DFT results

MgZnGa₂Al₂O₈ (Imm2) by HSE06 hybrid DFT => calculated largest gap near E_F 5.427 eV, calculated HOMO-LUMO gap 5.427 eV
Ba₂LaTaO₆ (C2/m), Sr dopant on a Ba site (Sr_Ba), 1 in 8 by HSE06 hybrid DFT => calculated largest gap near E_F 5.129 eV, calculated HOMO-LUMO gap 5.129 eV
Ga₂Al₅N₇ (Imm2), C dopant on a N site (C_N) (site 2 of 4), 14.3% C by DFT (PBEsol) => calculated largest gap near E_F 1.515 eV, calculated HOMO-LUMO gap 0.000 eV
Ge₂SnF₈ (C2/m) by B3PW91 => calculated largest gap near E_F 4.995 eV, calculated HOMO-LUMO gap 4.995 eV
beta-gallium monoselenide by rev-vdW-DF2 => calculated largest gap near E_F 0.744 eV, calculated HOMO-LUMO gap 0.744 eV [experiment: band gap = 2.0 eV]
InSbGeTe₄, two-dimensional crystal by HSE06 hybrid DFT => calculated largest gap near E_F 0.776 eV, calculated HOMO-LUMO gap 0.776 eV
K₃OBr (P4/mbm), neutral vacant K site (Va_K) (10-fold site), 30-atom cell by HSE06 hybrid DFT => calculated largest gap near E_F 1.696 eV, calculated HOMO-LUMO gap 0.160 eV, net spin magnetic moment per cell 1 μ_B, maximum spin magnetic moment on a single atom 0.377 μ_B
MgCd₄Zn₃S₈ (Cm), neutral vacant S site (Va_S) (site 5 of 8), 32-atom cell by HSE06 hybrid DFT => calculated largest gap near E_F 2.446 eV, calculated HOMO-LUMO gap 2.446 eV